SevenNet-l3i5 (machine-learned potential) run on trigonal VMnInBr₆ (P312) finished: lowest zone-centre optic mode frequency (negative when imaginary) = 34.07 cm-1
HSE06 run on MoW3 (Immm), -1% biaxial strain in the (010) plane (remark: without LO-TO splitting) finished: ω_max(Γ) = 275 cm-1
r2SCAN run on orthorhombic SnAl₂O₅ (Cmcm) finished: formation energy per atom = -2.7 eV/atom
PBEsol run on LiAgGa2Te4 (I-4), +3.6% uniaxial strain along [110] (remark: without LO-TO splitting) finished: ω_max(Γ) = 314 cm-1
PBEsol run on SrSnTeO6 (P312) (remark: without LO-TO splitting) finished: ω_max(Γ) = 660 cm-1
evGW0@r2SCAN run on tetragonal Ga₂AgLiS₄ (I4̄2m), biaxially strained by -1.2% in the (001) plane finished: calculated bandgap = 3.1 eV
PBEsol run on trigonal Al₂Pt₂Ir (P3̄m1) finished: formation energy per atom = -0.7 eV/atom
PBEsol run on D019 InSc₃ finished: volume = 22 A^3/atom; vs experiment: volume 23.13 Å³/atom (diffraction)